Calculated properties

Ta4NiIr7 (space group #12), (001)-plane biaxial strain: -2% by PBEsol -> calculated band gap 0.00 eV
δ-AuSn (space group #194), +1% strain along [0001], no Poisson relaxation by rev-vdW-DF2 -> lowest optical phonon at the zone centre (negative if imaginary) 47.77 cm⁻¹
MnCoZn4 (space group #123), uniaxial strain ε = -1% along [100] by PBEsol -> volume 12.5 Å³/atom
BaTiNb2O8 (space group P-3m1) by r2SCAN+D3(BJ) -> calculated smallest direct gap 3.383 eV
Ni3S2 (nickel subsulphide) (space group #155) by PET-MAD-S 1.6 (machine-learned potential) -> volume 13.1 Å³/atom; vs lab value: volume 13.50 Å³/atom (diffraction)
Na3MnH6 (space group #148), (11-20)-plane biaxial strain: -1.2% by r2SCAN+rVV10 -> largest spin moment on one atom 1.668 μB, energy relative to the unstrained cell 0.331 meV/atom, mean in-plane stress, positive in tension -0.855 GPa
HfCuAl (space group #129) by PBEsol (remark: without LO-TO splitting) -> highest zone-center phonon frequency 349 cm-1
ordered Ir2Ge0.5Si0.5 (space group #123) by r2SCAN+rVV10 -> volume 15.1 Å³/atom
B2 VRu (space group Pm-3m), +1% biaxial strain in the (110) plane by PET-OMat-S (machine-learned potential) -> energy relative to the unstrained cell 2.567 meV/atom, mean in-plane stress, positive in tension 3.011 GPa
FeTaO4 (iron orthotantalate) (space group #119), ε_biax = -3.6% in the (001) plane, all other strains zero by PBEsol+U -> net magnetic moment 0.00 μB/atom
ordered Sn0.375Si0.125Ge0.5 (space group #8), uniaxial strain ε = -1.5% along [001] by PBEsol -> lowest optical phonon at the zone centre (negative if imaginary) 27.96 cm⁻¹
ZrPbO4 (space group #88) by AM05 -> mean electron effective mass 0.38 m_e